Simulation summary

1. IrCuAl₆ in P-6m2: PET-OMat-S (machine-learned potential) ΔE_f -0.30 eV per atom
2. SrCaZnP₂ in Cmc2₁: hybrid DFT (HSE06) ΔE_f -1.08 eV per atom
3. CoRh in Pnma, in the unit cell of CoNi: PBEsol+DMFT computed electronic band gap 0.00 eV
4. CTe₂ in Pa-3: rev-vdW-DF2 electronic DOS in a window of about ±0.4 eV centered on the Fermi energy 0.520 states/eV per atom
5. A15 Mo3Pt in Pm-3n: mBEEF electronic DOS in a window of about ±0.2 eV centered on the Fermi energy 1.004 states/eV per atom
6. C₂H₆N₁₀O₂ in P-1, (001)-plane biaxial strain: -2%: rVV10 average volume per atom 8.5 Å^3/atom; vs experiment: unstrained C2H6N10O2 (P-1): volume 8.77 Å³/atom (298 K, diffraction)
7. TiWAl₆ in C2/m: DFT (r2SCAN) shortest bond length from Ti to its first coordination sphere 2.681 Å, distance from Ti to its farthest first-shell neighbor 2.846 Å
8. SrAu2ZnSn in F222, F222 order: PET-OMat-S (machine-learned potential) polycrystalline shear modulus in the Voigt-Reuss-Hill approximation 11.82 GPa, Young's modulus E in the Hill approximation 33.14 GPa, maximum phonon frequency at Γ (simulation cell) 146.4 1/cm, energy relative to the I-4m2 ordering 5.096 meV atom⁻¹, ν (Hill average) 0.402, longitudinal sound velocity v_l (polycrystalline) 2.795 km/s
9. CoNi₂Zn in P4/mmm: PBEsol+SOC net magnetization 0.61 μB per atom
10. TaAl₃ in Fm-3m: hybrid DFT (HSE06) electronic DOS in a window of about ±0.2 eV centered on the Fermi energy 0.805 states/eV per atom, mean carrier speed at the Fermi energy 4.439 10⁵ m/s
11. double perovskite Cs₂NaYbCl₆, (001)-plane biaxial strain: -1.2%: hybrid DFT (HSE06) (remark: 4f levels left out) computed electronic band gap 6.84 eV; vs experiment: Cs2NaYbCl6 (Fm-3m): optical gap 4.12 eV (nanostructure, UV-vis absorption)
12. Hg2Mg3Se3Te2 in Cm: DFT (r2SCAN) computed electronic band gap 1.03 eV
13. γ-TeO₂, under +4.5% shear between [010] and [100]: optB88-vdW harmonic mean of the directional hole effective masses 3.919 m_0
14. NiCu₆Zn in P4/mmm: DFT (r2SCAN) computed electronic band gap 0.00 eV
15. CoI3 in C2/m, +1.6% uniaxial strain along [010], other dimensions held: r2SCAN+rVV10 elastic strain energy 1.409 meV atom⁻¹, uniaxial stress (+ tensile, − compressive) 0.963 GPa
16. MnRu4Pb3 in I4/mmm: optB88-vdW average volume per atom 17.2 Å^3/atom
17. F in R-3m, pressure: 8 GPa: HSE06+D3 density 2.928 g cm⁻³; vs experiment: F2 (solid) at ambient pressure: density 1.9 g/cm³
18. MgRhCo₂C in P4/mmm, under biaxial strain of +2.25% in the (001) plane, other dimensions fixed: DFT (LDA) (remark: doubtful: the smearing may have much effect on the result) net magnetization 0.15 μB per atom
19. CH₇N₇O₄ in Pc, under biaxial strain of +3.6% in the (001) plane, other dimensions fixed: r2SCAN0 computed minimum vertical band gap 5.123 eV
20. TaGe in Fm-3m: PET-OMAD-S (machine-learned potential) average volume per atom 17.5 Å^3/atom
21. CsRb₂Au₃Sb₂ in R-3m: WC ΔE_f -0.45 eV per atom
22. chalcopyrite CuGaS2 in I-42d: DFT (LDA) harmonic mean of the directional hole effective masses 0.389 m_0; vs experiment: hole mass 0.69 m_e (chalcopyrite)
23. Mn₃Ni₇ in C2/m: MEAM (force field) (remark: not the ground state) lowest zone-center optical phonon frequency (negative if imaginary) 124.0 1/cm
24. Hf3CoO in Cmcm: hybrid DFT (HSE06) computed electronic band gap 0.00 eV